First-principles data

| Formula | Space group | Case | Method | Remark | Calculated band-gap energy [eV] | experimental value |
|---|---|---|---|---|---|---|
| Ca3SiO | Imma | on the lattice of Sr3SiO | rMGGAC | doubtful: the run may have ended in a false, metastable or unconverged electronic or spin state | 1.2 | unstrained Ca3SiO (Imma): band gap = 0.87 eV (powder, diffuse reflectance) |
| RbAgAsCl6 | #5 | - | PBEsol | - | 0.0 | - |
| CuNb2S5O | P1 | - | HSE12s | - | 0.0 | - |
| perovskite LaLuO3 | - | +2% axial strain along [100] at fixed cross-section | HSEsol | - | 6.1 | LaLuO3 (Pnma): optical gap = 5.6 eV (at an unstated temperature, on a single crystal) |
| GaAlS3 | R3c | - | rSCAN | - | 2.0 | - |
| MgSiO3 | #12 | under biaxial strain of +2.4% in the (001) plane, other dimensions fixed | PBEsol | - | 4.1 | unstrained MgSiO3 (enstatite, Pbca): band gap = 8.8 eV (300 K, normal-incidence specular reflectance) |
| VFeF6 | R-3 | - | HSE06 | - | 2.5 | - |
| Ba2Mg3Ga | #166 | - | mBEEF | - | 0.0 | - |